Compound & Space group & Case & Method & Remark & Calculated band gap [eV] & lab value \\
\hline
monoclinic SrCaMg$_4$P$_2$As$_2$ & No. 8 & - & DFT-HSE06 & - & 2.04 & - \\
In5AlAs6 & P-4m2 & on the lattice of In5AlP6 & DFT-HSE06 & - & 1.34 & - \\
Ag3ZnIn2 & P4/mmm & - & DFT-HSE06 & - & 0.00 & - \\
rhombohedral LiPbSeI & No. 160 & - & DFT-HSE06 & - & 2.20 & - \\
CdZr3N4 & I4/mmm & - & DFT-HSE06 & - & 0.00 & - \\
cubic Ti-Nb-Cu compound Ti$_2$NbCu & No. 225 & at the lattice parameters of Ti$_2$NbPd & DFT-HSE06 & - & 0.00 & - \\
Sn5GeS2Se2Te2 & Cm & - & DFT-HSE06 & - & 0.37 & - \\
SnGe7Si4 & P1 & - & WC & - & 0.30 & - \\
hexagonal Cu-Zn-Ga compound CuZn$_2$Ga & No. 194 & - & DFT-HSE06 & - & 0.00 & - \\
cubic Ca-Pd-Ag compound CaPdAg$_4$ & No. 216 & (111) biaxial strain, ε = -1% & DFT-PBEsol & - & 0.00 & - \\
rhombohedral barium lutetium oxide (Ba$_3$Lu$_4$O$_9$) & No. 146 & - & mBEEF & - & 4.34 & band gap 5.64 eV (powder, diffuse reflectance) \\
orthorhombic cadmium orthostannate & No. 55 & (100)-plane biaxial strain: +2.4%, cell clamped out of plane & DFT-r2SCAN & - & 0.96 & - \\
orthorhombic magnesium tin sulfide (MgSn$_2$S$_3$) & No. 71 & - & DFT-r2SCAN & - & 0.20 & - \\
monoclinic CaTlSbBr$_2$Cl$_4$ & No. 5 & - & DD-r²SCANH & - & 4.70 & - \\
orthorhombic V-Ru compound V$_5$Ru & No. 65 & (100) biaxial strain, ε = +1.5% & HISS+SOC & - & 0.00 & - \\
Ga3N2As & P3m1 & - & rev-vdW-DF2 & - & 0.00 & - \\
Ca3In2Ga & Cmmm & - & DFT-HSE06 & - & 0.00 & - \\
Cd4SeTe3 & Pm & -1.5% biaxial strain in the (001) plane & DFT-HSE06 & - & 1.29 & - \\
orthorhombic OsAsSb & No. 31 & - & DFT-HSE06 & - & 1.07 & - \\
orthorhombic RbKNa$_2$SeS & No. 44 & - & EV93 & - & 2.92 & - \\
Ga3NP2 & Imm2 & -0.8% biaxial strain in the (001) plane & DFT-HSE06 & - & 1.16 & - \\
tetragonal Sr-Mn-Sn compound SrMnSn & No. 129 & - & DFT-r2SCAN & doubtful: the gap is so narrow that the bands may be crossed or inverted & 0.09 & - \\
monoclinic gallium aluminum nitride (GaAl$_3$N$_4$) & No. 12 & (001) biaxial strain, ε = -1% & HSE12 & - & 5.08 & Al0.75Ga0.25N (alloy, wurtzite, P63mc): band gap 5.25 eV (film, 300 K, deep-UV photoluminescence) \\
tetragonal barium silver nitride (BaAgN$_2$) & No. 123 & at the lattice parameters of BaAgO$_2$ & DFT-PBEsol & - & 0.00 & - \\